With rVV10, we obtain for Sn₃S₃Se₂Te (P3m1) a volume of 26 Å³ per atom. With PET-OMAD-S (machine-learned potential), we obtain for AgAuAl₂ (P4mm) a volume of 16 Å³ per atom. With DFT-PBEsol, we obtain for MgCdHgTe3 (P3m1) a volume of 34 Å³ per atom. Calculations on Ba₄AsP₁₁ (P1) with DFT-HSE06 yield a volume of 26 Å³ per atom. Calculations on H₂Sn₂SOI₂ (Cm) with r²SCAN+rVV10 yield a volume of 24 Å³ per atom. Calculations on NbAuAl (P6̄m2) with DFT (LDA) yield a volume of 16 Å³ per atom. Calculations on A15 V3Ir (Pm-3n) (-3% uniaxial strain along [001]) with DFT-HSE06 yield a volume of 13 Å³ per atom. Experimentally, unstrained V3Ir (Pm-3n) has a volume of 13.70 Å³/atom (diffraction). Calculations on NaLi₃Be₂Te₃S (Cm) with HISS yield a volume of 21 Å³ per atom. Calculations on wurtz-kesterite Ag₂ZnSiS₄ with MACE-MPA-0 (machine-learned potential) yield a volume of 21 Å³ per atom. Calculations on Cd₄SeTe₃ (P3m1) with Stillinger-Weber (force field) yield a volume of 32 Å³ per atom. With DFT-r2SCAN, we obtain for Tl₂Ti₂O₇ (C2/m) a volume of 15 Å³ per atom. With DFT-r2SCAN, we obtain for VW2 (I4/mmm) a volume of 15 Å³ per atom.